Simulation summary

Within Stillinger-Weber (force field), 15R-ZnS (R3m, no. 160) (+0.75% axial strain in the [0001] direction) is found to have a cell volume per atom of 19.8 Å3/atom. In experiments on unstrained ZnS (15-layer polytype, R3m), the volume is 19.85 Å³/atom (diffraction).
CsCl-type CoSi (Pm-3m, no. 221) was studied in WC, where its cell volume per atom equals 10.5 Å3/atom.
Within r2SCAN+D3(BJ), NiZrAs (Cmcm, no. 63) (-1.6% equibiaxial strain in (001)) is found to have a cell volume per atom of 16.4 Å3/atom.
Ga7As6Sb (R3m) was studied in PET-OMat-S (machine-learned potential), where its cell volume per atom equals 24.7 Å3/atom.
PtPd3 (P6_3/mmc, no. 194) was studied in r2SCAN, where its cell volume per atom equals 15.1 Å3/atom.
ordered Si2.5Ge0.5C2 (Imm2, no. 44) (+2% axial strain in the [100] direction) was studied in r2SCAN, where its cell volume per atom equals 12.1 Å3/atom.
GaHg2NaS4 (I-42m, no. 121) (+2.25% equibiaxial strain in (001)) was studied in revTPSS, where its cell volume per atom equals 24.9 Å3/atom.
Within PBEsol, Li8AuCu (I4_1/a, no. 88) (-0.5% equibiaxial strain in (001)) is found to have a cell volume per atom of 15.8 Å3/atom.
Al3Pt2 (P-3m1, no. 164) (-1.2% axial strain in the [0001] direction) was studied in HSE06, where its cell volume per atom equals 15.8 Å3/atom.
vacancy-ordered double perovskite Rb2TeBr6 was studied in r2SCAN, where its cell volume per atom equals 35.6 Å3/atom.
Within r2SCAN, PbRhHf (Pnma, no. 62) (+0.75% axial strain in the [100] direction) is found to have a cell volume per atom of 20.3 Å3/atom.
HgZn2O3 (C2/m, no. 12) was studied in PBEsol, where its cell volume per atom equals 11.5 Å3/atom.
Hg4Au (I4/m, no. 87) was studied in SevenNet-l3i5 (machine-learned potential), where its cell volume per atom equals 27.0 Å3/atom.
SnTa4C2As (P-6m2, no. 187) was studied in CHGNet 0.3.0 (machine-learned potential), where its cell volume per atom equals 15.2 Å3/atom.
C6H5NO3 (P21/m) (at 2 GPa) was studied in PET-OMAD-S+D3(BJ) (machine-learned potential), where its cell volume per atom equals 8.5 Å3/atom. Measurements on C6H5NO3 (P21/m) at ambient pressure find a volume of 9.91 Å³/atom (125 K, diffraction).
Within HSE06, AgNi5Se (P4/mmm, no. 123) is found to have a cell volume per atom of 12.6 Å3/atom.
ε-Ti2N (P4_2/mnm, no. 136) was studied in GFN1-xTB (tight binding), where its cell volume per atom equals 12.3 Å3/atom. Experimentally, it has a volume of 12.37 Å³/atom (diffraction).
Within SevenNet-0 (machine-learned potential), NbLa2LiO6 (P2_1/c, no. 14) (+2.4% equibiaxial strain in (001)) is found to have a cell volume per atom of 13.6 Å3/atom.
Within r2SCAN, NaAlZr2O6 (Pmm2) is found to have a cell volume per atom of 13.3 Å3/atom.
Within vdW-DF2, La3MgO (Pm-3m, no. 221) (at p = 2 GPa) is found to have a cell volume per atom of 27.8 Å3/atom.
ZrCrSb (Pnma) (+0.8% uniaxial strain along [010]) was studied in r2SCAN+rVV10, where its cell volume per atom equals 19.8 Å3/atom.
Within r2SCAN, Mo (Fd-3m) is found to have a cell volume per atom of 16.3 Å3/atom. As measured, Mo (Im-3m) has a volume of 15.58 Å³/atom (diffraction).
Hf2N (I4_1/amd, no. 141) was studied in SevenNet-l3i5 (machine-learned potential), where its cell volume per atom equals 15.4 Å3/atom.
IrFe8 (I4/mmm) was studied in SevenNet-0 (machine-learned potential), where its cell volume per atom equals 12.2 Å3/atom.